Calculated properties

Sc5InN6 in P2/m by PBEsol → direction-averaged hole mass m_h (harmonic mean) 0.415 m_e
monoclinic Mg₄ZnCdO₆ in #6, +1% (001) biaxial strain, out-of-plane dimension fixed by r2SCAN → ΔE vs. the undeformed cell 2.361 meV atom⁻¹, direction-averaged in-plane stress σ_ip (positive for tension) 3.779 GPa
rhombohedral Mg₃ZnO₄ in #166, ε_[0001] = -0.5%, uniaxial by PBEsol → mean atomic volume 10 Å³ per atom
orthorhombic SnSiO₄ in #20, (001) in-plane biaxial strain of +1% by MACE-MPA-0 (machine-learned potential) → mean atomic volume 18 Å³ per atom
WMo in Cmmm, +1.6% uniaxial strain along [001] by PBE (remark: doubtful) → ΔE vs. the undeformed cell 4.049 meV atom⁻¹
trigonal TaW₂Mo₂C₅ in #156, P3m1 configuration, 20% heteroatomic pairs by PBE (remark: doubtful: it includes the strain energy of another functional's geometry) → relative energy taking the P3m1 atomic ordering with 7% unlike-species pairs as zero 0.397 meV atom⁻¹
trigonal PbTaAsO₆ in #149 by r2SCAN → theoretical smallest direct gap 1.974 eV
rhombohedral Co₄GeSi₃ in #146, ε_[112̄0] = +2%, uniaxial by MACE-MPA-0+D3(BJ) (machine-learned potential) → ΔE vs. the undeformed cell 4.464 meV atom⁻¹, uniaxial stress (+ tensile, − compressive) 6.498 GPa
monoclinic PtNiRu₂ in #12 by PET-OMat-S (machine-learned potential) → lowest zone-center optical phonon frequency (negative if imaginary) 110.8 cm^-1
Ta2Nb3N5 in P-6m2, -2.25% biaxial strain in the (0001) plane by r2SCAN (remark: doubtful) → mean density of states in a window of roughly ±0.2 eV centred on E_F 0.038 states/eV per atom
tetragonal HfZr₄N₅ in #87 by revPBE → mean atomic volume 12 Å³ per atom
WMoS2Se2, sheet by PBEsol → direction-averaged hole mass m_h (harmonic mean) 0.514 m_e
tetragonal NbSiC₂ in #115 by SevenNet-l3i5 (machine-learned potential) → arithmetic mean of the Voigt and Reuss shear moduli 42.05 GPa, Young's modulus (Voigt–Reuss–Hill average) 117.2 GPa, single-crystal elastic constant C11 305.7 GPa, single-crystal elastic constant C12 109.4 GPa, single-crystal elastic constant C13 146.1 GPa, single-crystal elastic constant C33 235.8 GPa
trigonal WMo₃N₄ in #156, P3m1 configuration, 6% heteroatomic pairs by PBE (remark: doubtful: it includes the strain energy of another functional's geometry) → E_f -0.3 eV atom⁻¹
Ba2TiSnO6 in P4/mmm, at 4 GPa by PBEsol → mean atomic volume 13 Å³ per atom
trigonal Si₂CGe in #156, +1% (0001) biaxial strain, out-of-plane dimension fixed by PBEsol → mean distance to the closest neighbouring atom 2.058 Å, minimum first-shell distance around Ge 2.272 Å, distance from Ge to its farthest first-shell neighbor 2.393 Å
monoclinic Mg₄SSeTe₂ in #8 by PBEsol → E_f -1.0 eV atom⁻¹
monoclinic MgZnSe₂ in #8 by LDA → CBM effective mass 0.13 m_e
hexagonal CuIn₂SnO₆ in #187 by PBEsol → ρ 6.736 g/cc, mean distance to the closest neighbouring atom 2.013 Å, a 3.538 Å, c-axis length 11.55 Å, mean bond length between the Cu site and its 3 nearest neighbours 1.946 Å
h-boron nitride in #194 by PBEsol → theoretical smallest direct gap 3.472 eV [lab value: BN (hexagonal (layered), P63/mmc): smallest direct gap 6.42 eV (film, 300 K, photocurrent excitation spectroscopy)]
tetragonal CsKAgInCl₆ in #131 by PBEsol → mean atomic volume 27 Å³ per atom
TlScZr2O6 in Amm2 by PBEsol → mean atomic volume 19 Å³ per atom
tetragonal LuTaO₄ (lutetium tantalate) in #115, at 12 GPa by LDA → theoretical smallest direct gap 2.461 eV
trigonal Cu₂CdSnO₄ in #164, (0001) in-plane biaxial strain of -0.75% by LDA (remark: doubtful: the average over energy may be far from the value at the Fermi level itself, and can even change the other way) → mean density of states in a window of roughly ±0.2 eV centred on E_F 0.476 states/eV per atom